Q: What does r²SCAN give for Cs$_{2}$NbSBr$_{5}$ (No. 107)?
A: The computed E$_{g}$ is 1.62 eV.

Task: estimate the HSE06 result for In$_{2}$ZrBr$_{6}$ (No. 87).
Answer: computed E$_{g}$ 2.98 eV

Q: What does PBE give for VCrB$_{3}$ (No. 63)?
A: The computed E$_{g}$ is 0.00 eV.

Task: estimate the HSE06 result for H2 Mn1 Na2 O1 (Cc).
Answer: computed E$_{g}$ 3.22 eV

Task: estimate the PBE result for Ru2OsRh2Ir3 (Cmmm).
Answer: computed E$_{g}$ 0.00 eV

Q: What does DD-r²SCANH with spin-orbit coupling give for LuCd$_{2}$TaO$_{6}$ (No. 146)?
A: The computed E$_{g}$ is 5.37 eV.

Q: What does HSE06 give for ZnTiN$_{2}$ (No. 156)?
A: The computed E$_{g}$ is 2.21 eV.

Q: What does HSE06 give for AgGaP$_{2}$S$_{6}$ (No. 13)?
A: The computed E$_{g}$ is 2.38 eV.

Task: estimate the r²SCAN+D4 result for NH$_{2}$Se$_{2}$Br$_{2}$ (No. 2).
Answer: computed E$_{g}$ 1.76 eV

Q: What does HSE06 give for BaZrS3 (Pm-3m)?
A: The computed E$_{g}$ is 1.21 eV.
As measured, BaZrS3 (distorted perovskite, Pnma) has a band gap of 1.85 eV (ceramic, optical measurement).

Q: What does r²SCAN give for TiCo$_{2}$Si$_{3}$ (No. 191)?
A: The computed E$_{g}$ is 0.00 eV.

Q: What does r²SCAN+rVV10 give for ScHf$_{3}$N$_{5}$ (No. 8)?
A: The computed E$_{g}$ is 1.25 eV.

Task: estimate the r²SCAN result for RhVO4 (Cmmm).
Answer: computed E$_{g}$ 0.00 eV

Task: estimate the r²SCAN result for MnCrS2 (R3m).
Answer: computed E$_{g}$ 0.00 eV

Task: estimate the DD-RSH-CAM with spin-orbit coupling result for LuAlO$_{3}$ perovskite.
Answer: computed E$_{g}$ 9.09 eV

Task: estimate the r²SCANh result for LuSBr (No. 62).
Answer: computed E$_{g}$ 3.62 eV

Task: estimate the r²SCAN+U result for BaCo$_{4}$TcO$_{7}$ (No. 216).
Answer: computed E$_{g}$ 1.53 eV

Q: What does GW (G₀W₀@r²SCAN) give for La$_{2}$GeI$_{2}$ (No. 164) (start: r²SCAN)?
A: The computed E$_{g}$ is 0.56 eV.

Task: estimate the r²SCAN result for KAl(BO$_{3}$)F (No. 150).
Answer: computed E$_{g}$ 5.68 eV

Q: What does r²SCAN give for MgOs2P2 (I4/mmm)?
A: The computed E$_{g}$ is 0.00 eV.

Q: What does HSE06 give for TlAlS$_{2}$ (No. 15)?
A: The computed E$_{g}$ is 2.16 eV.

Q: What does r²SCAN give for LaRhTe (R3m)?
A: The computed E$_{g}$ is 0.10 eV.

Q: What does HSE06 give for Na$_{9}$Sm$_{6}$NbO$_{16}$ (No. 3) (remark: 4f levels left out)?
A: The computed E$_{g}$ is 4.55 eV.

Task: estimate the HSE06 result for NaLiMg$_{2}$H$_{6}$ (No. 26).
Answer: computed E$_{g}$ 5.00 eV

Q: What does PBE give for NaCuZrSe3 (Cmcm)?
A: The computed E$_{g}$ is 0.20 eV.
In experiments on NaCuZrSe3 (Pnma), the optical gap is 1.0 eV (at an unstated temperature, by diffuse reflectance, on a powder).

Task: estimate the r²SCAN result for ZrPdAl (No. 190).
Answer: computed E$_{g}$ 0.00 eV

Q: What does HSE06 give for CsLuTe$_{2}$ (No. 194)?
A: The computed E$_{g}$ is 2.10 eV.

Task: estimate the HSE06 result for RbCaCl$_{3}$ (No. 62).
Answer: computed E$_{g}$ 6.83 eV

Task: estimate the HSE06 result for SnO(OH)$_{2}$ (No. 8).
Answer: computed E$_{g}$ 4.55 eV

Task: estimate the GW (G₀W₀@r²SCAN) result for NaNbS$_{2}$ (No. 194) (start: r²SCAN).
Answer: computed E$_{g}$ 1.12 eV

Task: estimate the r²SCAN result for LaZnGa (No. 194).
Answer: computed E$_{g}$ 0.00 eV

Task: estimate the HSE06 result for LiNdSeS (R3m) (remark: 4f levels left out).
Answer: computed E$_{g}$ 2.41 eV